Experiment gives AgHgAsS3 (Cc) a band gap of 1.9 eV (powder). According to HSE, laffittite (AgHgAsS₃) has a calculated smallest direct band-gap energy Eg,dir of 2.17 eV.
According to r²SCAN, CsBaInBr4 (space group Imma) has a calculated smallest direct band-gap energy Eg,dir of 3.64 eV.